Simulation summary

Formula  Symmetry  Case  Method  Remark  Result
In5As3Se3  Pmm2  -  r²SCAN+rVV10  -  density 5.39 g/cm3; signed distance to the hull of all other phases (positive above) 15 meV/atom; cohesion energy 3.26 eV per atom
NbV2C2  R-3m  interstitial Cl (Cl_i)  r²SCAN  with one C atom pushed out of its site, with the framework broken  E_bind (single Cl interstitial) -3.22 eV
La2Zn5Al(100) slab  Cmcm  -  r²SCAN+rVV10  -  specific surface energy 1.34 J m⁻²
Ag2In2TeS3(20-1) slab  C2  -  r²SCAN  -  specific surface energy 0.35 J m⁻²
GaAlTe3  Cc  -  r²SCAN  -  modulus of rigidity 18 GPa; elastic modulus (E) 44 GPa
SrZrO3  Pnma  (100) surface  r²SCAN  -  specific surface energy 1.33 J m⁻²
Ne63Li  Fm-3m  -  rev-vdW-DF2  -  formation energy from the elements 0.00 eV per atom
Gd3NSe3  Pnma  -  HSE  -  theoretical band gap 1.86 eV
ordered Cd0.75Zn0.25Se  P-43m  -  derived from HSE06, and from the study of doping limits (r²SCAN+rVV10, against HSE06's band edges)  -  energy difference between the n-type and p-type doping limits 2.58 eV
ordered W0.25Mo0.75  Fm-3m  -  LDA  -  bulk modulus 304 GPa
Sb(TeO3)Cl  Pnma  -  r²SCAN+rVV10  -  modulus of rigidity 14 GPa; elastic modulus (E) 37 GPa
Zr3SiO8  I-42m  interstitial Ne (Ne_i)  r²SCAN  -  E_bind (single Ne interstitial) -2.97 eV; volume change on inserting one Ne atom 8.3 Å3; Ne-induced change in net cell magnetic moment (one atom added) 0.00 μ_B
SrNb4O6  P4/mmm  -  GGA-PBEsol  -  mean atomic volume 12.6 Å3/atom
Nb15IrC8  Cm  Ir as a dilute alloying solute  r²SCAN  -  dopant heat of solution ΔH_sol 0.96 eV; dopant solution energy at the solubility limit 2.16 eV; change in supercell volume induced by a single dopant atom -4.7 Å3; E_b (solute–vacancy) 1.21 eV
CaAg6Si2  P4/mmm  -  r²SCAN  -  formation energy from the elements -0.15 eV per atom
TiCo4Al3  I4/mmm  -  r²SCAN  -  formation energy from the elements -0.56 eV per atom
Lu2OsIn  P4/mmm  -  r²SCAN+rVV10  -  mean atomic volume 21.2 Å3/atom
Y2HgTl(211) slab  Fm-3m  -  r²SCAN  -  electron work function 3.38 eV
In2AsS  P4/mmm  -  r²SCAN  -  modulus of rigidity 41 GPa; elastic modulus (E) 103 GPa
BaCuScS3  Cmcm  -  HSE  -  mean atomic volume 21.4 Å3/atom
LiLuF4  I4_1/a  -  PBEsol ΔSCF, scaled to measurement  -  predicted lowest Ce³⁺ 4f → 5d excitation energy 4.13 eV
IrSi7O16  C2  -  r²SCAN0  -  theoretical band gap 4.03 eV
SnH4  C2/c  -  rev-vdW-DF2  -  mean atomic volume 15.9 Å3/atom
Ni2Mn3O8  C2/m  -  r²SCAN+U  -  mean atomic volume 10.0 Å3/atom
BaGeTeO6  P312  -  r²SCAN+rVV10  -  total magnetic moment per atom 0.00 μ_B/atom
Ba2Y2O5  C2/m  -  r²SCAN  -  r2SCAN electronic dielectric constant 3.91
Sr8HfTi7O24  I4mm  -  r²SCAN  -  total magnetic moment per atom 0.00 μ_B/atom
Ag2CrO4  Pnma  -  HSE06 with spin-orbit coupling where it matters, at 300 K  -  conduction-band DOS effective mass from HSE06 6.92 m₀
Zn3Al2Se6  C2  -  r²SCAN+rVV10  -  formation energy from the elements -0.91 eV per atom
Sc8FeCu2  C2/m  -  r²SCAN  -  mean atomic volume 20.0 Å3/atom
Zr7N8  C2/m  -  r²SCAN+rVV10  -  modulus of rigidity 161 GPa; elastic modulus (E) 395 GPa
KMgAs  P4/nmm  -  HSE  -  theoretical minimum direct band gap 2.07 eV